DFT results

Compound & Space group & Case & Functional & Result & observed \\
\hline
Ca3Cu4Si4 & Immm & - & r2SCAN meta-GGA & shear modulus μ 44 GPa; elastic modulus (E) 113 GPa & - \\
FeNi$_{2}$SbO$_{6}$ & R3, no. 146 & - & r2SCAN+U & atomic volume 10.5 Å3/atom & - \\
CuV$_{2}$C & P6$_{3}$/mmc, no. 194 & - & r2SCAN meta-GGA & ΔE$_{f}$ -0.26 eV per atom & - \\
Mn$_{3}$Nd$_{2}$Sb$_{4}$S$_{12}$ & P-1, no. 2 & - & r2SCAN meta-GGA & atomic volume 22.4 Å3/atom & Mn3Nd2Sb4S12 (C2/m): volume = 22.25 Å³/atom (293 K, diffraction) \\
zinc-blende GaAs & F-43m & - & G0W0 from r2SCAN, with spin-orbit coupling where it matters, averaged at 300 K, over all directions & direction-averaged hole mass from G0W0 0.386 m_e & hole mass = 0.5 m_e (averaged) \\
Al$_{16}$Pd$_{3}$Y$_{4}$ & P4/mmm, no. 123 & wavelength: 633, thickness: 10 & DFT (PBEsol) & mean absorption cross section per unit volume of a small sphere in water at wavelengths from 400 to 700 nm 10.6 μm² per μm³; mean absorption cross section per unit volume of a small sphere in water at wavelengths from 700 to 1350 nm 3.8 μm² per μm³; avg. imaginary dielectric constant from band-to-band transitions (800–2500 nm) 35.6 & - \\
Ruddlesden-Popper TiSr$_{2}$O$_{4}$ & I4/mmm, no. 139 & - & r2SCAN meta-GGA & largest eigenvalue of κ$_{lat}$ (r2SCAN, phonon BTE, T = 300 K) 6.54 W/m-K & - \\
TaV5C4 & C2/m & - & r2SCAN meta-GGA & phonon-limited resistivity at 300 K along the most conductive direction (r2SCAN) 45.67 uOhm cm & - \\
Pd$_{4}$Mn & Cmmm, no. 65 & - & r2SCAN meta-GGA & compression modulus 166 GPa & - \\
Zn$_{3}$HgSe$_{4}$ & Pmn2$_{1}$, no. 31 & - & r2SCAN+rVV10 & lattice thermal conductivity along the a axis at 300 K from the Boltzmann transport equation with r2SCAN 2.83 W/m-K; lattice contribution to the thermal conductivity along b at 300 K (Boltzmann transport, r2SCAN meta-GGA) 2.27 W/m-K; lattice contribution to the c-axis thermal conductivity at 300 K from Boltzmann transport theory at the r2SCAN level 2.83 W/m-K; phonon MFP at 50% of cumulative κ$_{L}$ at 300 K from the Boltzmann transport equation with r2SCAN 59.4 nm; κ$_{L}$ (avg., isotopically pure, 300 K, r2SCAN-BTE) 2.68 W/m-K; proportion of heat-carrying phonon scattering due to four-phonon interactions in an r2SCAN BTE calculation at 300 K 19.4 % & - \\
Ru$_{7}$Ba$_{2}$O$_{18}$ & P-1, no. 2 & - & r2SCAN meta-GGA & ΔE$_{f}$ -1.51 eV per atom & - \\
Bi$_{2}$AgSe$_{3}$Cl & P2$_{1}$/m, no. 11 & - & perturbation theory (r2SCAN) & ε$_{inf}$ specified in the AMSET settings 13.2 & - \\
PmHg2Te & Cmcm & - & r2SCAN meta-GGA & electrical resistivity of a square nanowire 8 nm wide at 300 K (r2SCAN) 52.8 uOhm cm & - \\
Ni$_{2}$MnTi$_{3}$As$_{6}$O$_{24}$ & R3, no. 146 & - & r2SCAN+U & shear modulus μ 46 GPa; elastic modulus (E) 122 GPa & - \\
YLi$_{5}$S$_{4}$ & Immm, no. 71 & - & harmonic phonons in HSE06 (as a correction to r2SCAN's) & HSE06-calculated single-axis √⟨u²⟩ of Li at T = 298 K 0.139 Å; Li phonon band center from HSE06 308 cm-1 & - \\
Fe$_{2}$BaO$_{4}$ & Cmc2$_{1}$, no. 36 & - & r2SCAN+U with the gap of HSE06, with independent particles & thin-film extinction coefficient (k) at λ = 248 nm 0.66; refractive index n of the film at 248 nm 2.88 & - \\
D022 Al$_{3}$Ta & I4/mmm, no. 139 & - & r2SCAN meta-GGA & current spin polarization (I$_{maj}$ − I$_{min}$)/(I$_{maj}$ + I$_{min}$) 0.00 %; min. plasma freq. over all directions 1.88 eV; largest plasma energy ħω_p along any direction 1.95 eV; ρ$_{0λ}$ 58.5 10⁻¹⁶ Ω m²; best-axis resistivity scaling figure of merit ρ$_{0}$ × λ 50.1 10⁻¹⁶ Ω m²; product of bulk resistivity and mean free path along the least favourable axis 63.9 10⁻¹⁶ Ω m² & - \\
Pt$_{6}$Ca$_{2}$As$_{3}$ (0001) & P-62m, no. 189 & - & r2SCAN meta-GGA & surface energy per unit area 1.11 J/m2 & - \\
SiSe & Pnma, no. 62 & - & r2SCAN+rVV10 & atomic volume 22.1 Å3/atom & - \\
Bi2InTaO7 & Imma & - & MPB, on r2SCAN with the gap of HSE06 & smallest distance between the centers of two waveguides for 450 nm light 508 nm & - \\
Co$_{3}$Li$_{2}$O$_{6}$ & Cc, no. 9 & - & r2SCAN+U+rVV10 & ΔE$_{f}$ -1.45 eV per atom & - \\
Bi$_{2}$Ba$_{4}$O & I4mm, no. 107 & temperature: 600, bands: hse06, carriers: holes, doping: 19 & phonons at Γ and the response to a field (r2SCAN) & low-frequency dielectric constant used as input to AMSET 23.3; effective energy of the polar optical phonons 18 meV & - \\
Zr4InC3 & P63/mmc & - & r2SCAN meta-GGA & ΔE$_{f}$ -0.94 eV per atom & - \\
NdSb$_{3}$Te$_{6}$ & P2$_{1}$/m, no. 11 & - & HSE06+D3 & mass per unit volume 6.76 g/cm^3; E$_{compound}$ − E$_{competing}$ phases 44 meV atom⁻¹ & - \\
ScFe2 & Fd-3m & - & r2SCAN meta-GGA & ΔE$_{f}$ -0.16 eV per atom & - \\
CdHgTe$_{2}$ & R3m, no. 160 & - & HSE06+D3 & atomic volume 33.5 Å3/atom & - \\
Y2Ni & C2/m & - & r2SCAN meta-GGA & atomic volume 24.6 Å3/atom & - \\
RuHfSi & P-62m, no. 189 & - & r2SCAN meta-GGA & ΔE$_{f}$ -0.98 eV per atom & - \\
In$_{6}$S$_{7}$ & P2$_{1}$/m, no. 11 & - & r2SCAN+rVV10 & mass per unit volume 5.09 g/cm^3; E$_{compound}$ − E$_{competing}$ phases 13 meV atom⁻¹; cohesive energy 3.60 eV per atom & - \\
TcAg$_{2}$Cl$_{6}$ (10-17) & R-3, no. 148 & - & r2SCAN+rVV10 & surface energy per unit area 0.26 J/m2 & - \\
Pd$_{4}$Se & P-42$_{1}$c, no. 114 & - & r2SCAN+rVV10 & total magnetic moment per atom 0.00 μB/atom & - \\
UCa$_{3}$O$_{6}$ (12-32) & R-3, no. 148 & - & r2SCAN meta-GGA & surface energy per unit area 1.14 J/m2 & - \\